triclinic FeTiF<sub>8</sub> [P-1]; r²SCAN+U+rVV10; formation energy -2.80 eV/atom
tetragonal MnCrO<sub>4</sub> [P-42<sub>1</sub>m]; r²SCAN+U; formation energy -1.94 eV/atom
orthorhombic NiCu<sub>2</sub>ZnSb<sub>2</sub> [Pmm2]; r²SCAN; formation energy -0.06 eV/atom
monoclinic P<sub>2</sub>NH<sub>3</sub>F<sub>2</sub> [Cc]; r²SCAN+D3; formation energy -0.92 eV/atom
tetragonal Ca<sub>3</sub>Al<sub>2</sub>O<sub>6</sub> [I4/mmm]; r²SCAN; formation energy -3.25 eV/atom [experiment: Ca3Al2O6 (Pa-3): formation enthalpy -3590 kJ/mol (298 K, thermochemical tables)]
CsTlO2 [C2/c]; r²SCAN; formation energy -1.07 eV/atom
quartz-type BPO<sub>4</sub> [P3<sub>1</sub>21]; GGA-PBE; formation energy -2.24 eV/atom
fcc La [Fm-3m]; r²SCAN; formation energy 0.01 eV/atom
tetragonal ErMoO<sub>4</sub> [P4/nmm]; r²SCAN; formation energy -2.80 eV/atom
orthorhombic Ba<sub>2</sub>ZnAlSi<sub>2</sub> [Pmm2]; r²SCAN; formation energy -0.47 eV/atom
Cs2AgFeF6 [P4/mmm]; r²SCAN+U; formation energy -2.56 eV/atom
orthorhombic BaCuInSeS<sub>2</sub> [Cmcm]; r²SCAN+rVV10; formation energy -1.17 eV/atom
cubic BaFe<sub>4</sub>Sb<sub>12</sub> [Im-3]; r²SCAN; formation energy -0.12 eV/atom
monoclinic Cu<sub>3</sub>FeSnS<sub>5</sub> [Cm]; r²SCAN; formation energy -0.44 eV/atom
trigonal Na<sub>3</sub>Zr<sub>2</sub>Sn<sub>2</sub>N<sub>5</sub> [P3m1]; r²SCAN; formation energy -0.86 eV/atom
RbMo2Br7 [C2]; r²SCAN+rVV10; formation energy -1.02 eV/atom
orthorhombic HeCoF<sub>3</sub> [Cmmm]; r²SCAN+U; formation energy -1.67 eV/atom
orthorhombic Ba<sub>4</sub>CrO<sub>5</sub> [Cmcm]; r²SCAN+U; formation energy -2.67 eV/atom
cubic CoZn [Pm-3m]; GGA-PBE; formation energy 0.05 eV/atom
monoclinic TaW<sub>4</sub>SiB<sub>2</sub> [C2/m], no spin; GGA-PBE; formation energy -0.38 eV/atom
orthorhombic CsLi<sub>2</sub>TaS<sub>4</sub> [Ama2]; GGA-PBE; formation energy -1.28 eV/atom
orthorhombic SrCaZn<sub>2</sub> [Pmmn]; r²SCAN; formation energy -0.21 eV/atom
monoclinic Li<sub>11</sub>Ni<sub>5</sub>O<sub>16</sub> [Cm]; r²SCAN+U; formation energy -1.53 eV/atom
triclinic V<sub>2</sub>MoO<sub>8</sub> [P1]; r²SCAN+rVV10; formation energy -2.26 eV/atom